hexagonal Zr-Ni-Cu-Al compound ZrNiCuAl in P-6m2, hexagonal was studied in DFT (PBEsol), where its V/N equals 14.6 Å³/atom. Within GAM, tetragonal nickel gallium arsenide (NiGaAs) in P4/nmm, tetragonal is found to have a V/N of 15.7 Å³/atom. Measurements on BaTiO3 (R3m) find a volume of 12.84 Å³/atom (diffraction). rhombohedral barium metatitanate was studied in BEEF-vdW, where its V/N equals 13.6 Å³/atom. Within r2SCAN meta-GGA, tetragonal Ta-Mn-Fe-Ru compound Ta2MnFeRu4 in I4/mmm, tetragonal is found to have a V/N of 14.6 Å³/atom. Sr2SbCl in R-3m was studied in HSE06 hybrid DFT, where its V/N equals 35.2 Å³/atom. monoclinic Y-Zn-In compound YZnIn2 in C2/m, monoclinic was studied in HSE06 hybrid DFT, where its V/N equals 22.6 Å³/atom. Within DFT (PBEsol), orthorhombic Ni-Pd-In-Sn compound NiPd5In2Sn4 in Immm, orthorhombic is found to have a V/N of 19.5 Å³/atom. hexagonal zinc hafnium indium carbide (ZnHf4InC2) in P-6m2, hexagonal was studied in r²SCAN+D3(BJ)-ATM, where its V/N equals 16.8 Å³/atom.